First-principles data

We ran rigid-ion Morse (force field) on anatase-type SnO₂(100) (film thickness 6.0 Å) and found that its surface formation energy is 1.76 J/m^2. When Cu2Sb-type MnAlGe is calculated with DFT-LDA, the N(E) within ~0.4 eV of EF is 0.642 states/eV per atom, the spin polarisation in the vicinity of the Fermi level is -45.39 % and the maximum atom-resolved spin moment is 1.649 Bohr magnetons. When it is measured, the ordered moment is 1.4 μB (powder, for Mn, neutron diffraction). When K₂PdBr₄ (P4/mmm) is calculated with GGA-PBEsol (remark: doubtful), the ε(0) is 5.7. When a substitutional tellurium atom in a sheet of As (+2% in-plane biaxial strain, 1 in 32 substituted) is calculated with MACE-MPA-0 (machine-learned potential), the substitutional energy is 0.28 eV. We ran GGA-PBE on LiCuTi₄S₈ (F-43m) (remark: doubtful) and found that its N(E) within ~0.4 eV of EF is 0.491 states/eV per atom. We ran GGA-PBEsol on Hf₂Zr₂AuCu(100) (C2/m) (film thickness 11.2 Å) and found that its calculated band gap Eg is 0.00 eV. When a sheet of HfZrSe4 (P2/c) (1 layer) is calculated with r2SCAN+D3(BJ), the directionally averaged hole effective mass (harmonic mean) is 0.197 m₀. When F substituting for C in C (Fd-3m) (1 in 32) is calculated with rSCAN, the total spin moment per cell is 1 Bohr magnetons and the maximum atom-resolved spin moment is 0.121 Bohr magnetons.